DFT results

## HfK<sub>4</sub>CS<sub>6</sub>(010) surface (Imm2, no. 44), 11.3 Å thick layer
rSCAN results
electron affinity: 3.1 eV

## GaIn<sub>2</sub>N<sub>3</sub>(100) surface (Cmc2<sub>1</sub>, no. 36), 10.4 Å thick layer
DFT-LDA results
ionization potential: 5.5 eV

## GaCsS<sub>2</sub>-mC16, neutral sulfur vacancy defect, 32-site supercell, all Δμ = 0 relative to the elemental phases
DFT-LDA results
remark: doubtful: it includes the strain energy of another functional's geometry
formation energy: 2.7 eV

## AlGa<sub>4</sub>PAs<sub>4</sub>(010) surface (Cm, no. 8), 7.9 Å thick layer
DFT (PBEsol) results
electron affinity: 4.1 eV

## GaAl<sub>3</sub>P<sub>3</sub>As (Amm2, no. 38)
DFT (PBEsol) results
volume: 21 Å³/atom

## Pt2Al9 (P21/c)
DFT (PBEsol) results
lattice constant a: 6.382 Å
lattice constant b: 6.363 Å
lattice constant c: 8.892 Å
density: 5.863 g/cm³
mean distance to the nearest neighbour: 2.553 Å
β of the conventional cell: 96.85 °

## 3C-SiC(110) surface, 6.2 Å film with H-terminated surfaces
r2SCAN meta-GGA results
electron affinity: 2.5 eV

## AgKSiO<sub>3</sub> (C2/c, no. 15)
DFT (PBEsol) results
lowest optical phonon at the zone centre (negative if imaginary): -41.88 cm⁻¹

## CoPtSi2 (P21), (001) surface, 4.7 Å film
DFT (PBE) results
density of states within about 0.2 eV of the Fermi level: 0.543 states/eV per atom

## Mo<sub>3</sub>TaS<sub>8</sub> (P-6m2, no. 187), substitutional nitrogen on the sulfur site (site 1 of 4), 3.12% N substitution
DFT (PBEsol) results
density of states within about 0.4 eV of the Fermi level: 0.175 states/eV per atom

## MnKAs (P4/nmm, no. 129), neutral potassium vacancy defect, 24-site supercell, all Δμ = 0 relative to the elemental phases
DFT (PBE) results
remark: doubtful: it includes the strain energy of another functional's geometry
formation energy: 1.1 eV

## RuTiCa<sub>2</sub>O<sub>6</sub> (P4/mmm, no. 123)
DFT (PBEsol) results
formation energy: -2.5 eV/atom

## TaC (I4/mmm, no. 139)
DFT (PBE) results
resistivity times mean free path, ρλ (along c): 7.102 10⁻¹⁶ Ω m²

## AcOBr (P4/nmm, no. 129)
DFT (PBEsol) results
volume: 22 Å³/atom
experiment: volume = 22.62 Å³/atom (diffraction)

## Zn<sub>3</sub>CdO<sub>4</sub> (Cm, no. 8)
MACE-MPA-0 (machine-learned potential) results
remark: without LO-TO splitting
highest zone-center phonon: 507 cm-1

## Al<sub>2</sub>RuNi (P4/mmm, no. 123)
DFT (PBE) results
remark: doubtful: the cell and its end members may not have kept one structure
energy of mixing from RuAl and NiAl in the Pm-3m structure: -71.44 meV/atom

## SnPbSTe (R3m, no. 160)
PET-OMat-S (machine-learned potential) results
remark: doubtful: the cell is unstable against strain in DFT
shear modulus (Hill average): 12.32 GPa
Young's modulus (Hill average): 32.99 GPa
elastic constant C11: 62.15 GPa
elastic constant C12: 29.46 GPa
elastic constant C13: 25.60 GPa
elastic constant C33: 35.78 GPa

## ZnSiN<sub>2</sub> (P3m1, no. 156)
PET-OMAD-S (machine-learned potential) results
shear modulus (Hill average): 97.45 GPa
Young's modulus (Hill average): 248.1 GPa
elastic constant C11: 326.5 GPa
elastic constant C12: 123.6 GPa
elastic constant C13: 86.72 GPa
elastic constant C33: 393.0 GPa

## TiHfGe<sub>2</sub>O<sub>8</sub> (Immm, no. 71), neutral oxygen vacancy defect (next to 2 Ge and 1 Hf), 36-atom supercell
DFT (PBE) results
calculated widest gap near the Fermi level: 1.204 eV
calculated gap between filled and empty levels: 1.204 eV

## Ga<sub>3</sub>AlAs<sub>4</sub> (Pm-3m, no. 221)
DFT (PBE) results
volume: 19 Å³/atom

## AlGa<sub>2</sub>P<sub>3</sub>(11-20) surface (P3m1, no. 156), 7.8 Å thick layer
HSE06@PBE results
electron affinity: 3.9 eV

## Be (P63/mmc), (11-20) surface, 3.4 Å film
r2SCAN meta-GGA results
calculated band gap: 0.0 eV
experiment: bulk Be (P63/mmc): band gap = 0 eV (a metal, no gap)

## Sn3GeO8 (Immm), Ga substituting for Sn (site 2 of 2), 1 in 6
DFT (PBE) results
remark: doubtful
net spin moment of the cell: 0.167 μB
largest spin moment on one atom: 0.022 μB

## Hf2TiCN2 (Imm2), neutral Hf-on-Ti antisite, 30-atom cell
DFT (PBE) results
density of states within about 0.4 eV of the Fermi level: 0.292 states/eV per atom